Q: What does GGA-PBE give for Si2CGe in R3m, rhombohedral (+1.6% (0001) biaxial strain) (remark: doubtful)?
A: The lattice constant c is 17.75 Å and the strain normal to the (0001) plane is -0.877 %.

Task: estimate the GGA-PBEsol result for SnO2 (tin dioxide) in Fd-3m, cubic (remark: doubtful).
Answer: hole mass (harmonic mean over directions) 3.098 m_e

Task: estimate the GGA-PBE result for NbMoO4 in I-4m2.
Answer: density of states within about 0.2 eV of the Fermi level 0.294 states/eV per atom, spin polarisation near the Fermi level 53.91 % and largest spin moment on one atom 2.047 μB

Task: estimate the PBE0@PBE result for SrHfO3 (strontium hafnate) in P4/mbm, tetragonal (-1.5% (110) biaxial strain).
Answer: calculated smallest direct gap 6.298 eV
Experiment gives SrHfO3 (Pnma) a band gap of 6.1 eV (film, spectroscopic ellipsometry).

Q: What does PET-OMAD-S (machine-learned potential) give for HfTi5CN5 in P3m1, trigonal?
A: The lowest optical phonon at the zone centre (negative if imaginary) is 97.03 cm⁻¹.

Task: estimate the PET-OMat-S (machine-learned potential) result for ZnHg3 in Pm-3m, cubic.
Answer: volume 27 Å³ per atom

Task: estimate the GGA-PBE result for PtTi3Si4 in Pm, monoclinic (+1.5% uniaxial deformation along [010], cell otherwise fixed).
Answer: mean distance to the nearest neighbour 2.494 Å, shortest distance from Si to its first shell of neighbours 2.459 Å and longest distance from Si to its first shell of neighbours 2.849 Å

Task: estimate the r2SCAN+SOC result for HfZr in P-6m2 (at 6 GPa).
Answer: density of states within about 0.2 eV of the Fermi level 0.735 states/eV per atom and mean Fermi velocity 3.553 10⁵ m/s

Q: What does DFT-LDA give for Ag2F (silver subfluoride) in P-3m1, trigonal?
A: The volume is 14 Å³ per atom.
Experiment gives Ag2F (P-3m1) a volume of 14.56 Å³/atom (diffraction).

Q: What does r²SCAN give for Hg4Ni in Im-3m, cubic (remark: doubtful)?
A: The density of states within about 0.2 eV of the Fermi level is 0.230 states/eV per atom.

Q: What does HSE06@PBE give for Ga3P2As in Cm?
A: The calculated smallest direct gap is 1.821 eV.

Task: estimate the DFT-LDA result for ZnSn7O8 in Pmm2, orthorhombic (-1.5% (001) biaxial strain).
Answer: calculated smallest direct gap 1.294 eV

Task: estimate the PET-OMat-S (machine-learned potential) result for cubic TaBiBa2O6 in Fm-3m, cubic (-0.5% (110) biaxial strain).
Answer: energy relative to the unstrained cell 0.528 meV/atom and mean in-plane stress, positive in tension -1.053 GPa

Task: estimate the GGA-PBEsol result for GaAlIn2O6 in Cm, monoclinic.
Answer: formation energy -2.0 eV per atom

Q: What does GGA-PBEsol give for Tl3Na in Pm-3m, cubic (remark: doubtful)?
A: The mean Fermi velocity is 10.42 10⁵ m/s.

Task: estimate the WC result for PbCo in Pm-3m, cubic.
Answer: density of states within about 0.2 eV of the Fermi level 0.756 states/eV per atom, mean Fermi velocity 3.819 10⁵ m/s, spin polarisation near the Fermi level -22.54 % and largest spin moment on one atom 0.952 μB